CaMo2O4 (space group No. 62), temperature: 300 by r²SCAN+U => four-phonon scattering fraction for heat-carrying modes at 300 K from the Boltzmann transport equation with r2SCAN+U 6.6 %, MFP above which phonons contribute half of κ_L at 300 K from the Boltzmann transport equation with r²SCAN+U 31.5 nm
Tb4Mn3GeO14 (space group No. 166) by r²SCAN+rVV10 (remark: 4f moments left out; the magnetic order is undecided) => largest local moment 2.58 Bohr magnetons, spontaneous magnetization 0.43 T, min(E_non-FM) − E_FM -2 meV per magnetic atom
In6Se7 (space group No. 11) by r²SCAN+rVV10 => volume 25.7 Å^3/atom; vs measured: In6Se7 (P21): volume 25.55 Å³/atom (diffraction)
Sr2HgSn (space group No. 225), temperature: 600, bands: hse06, carriers: electrons, doping: 19 by strained cells' stresses (r²SCAN) => P-wave modulus M as provided to AMSET 67 GPa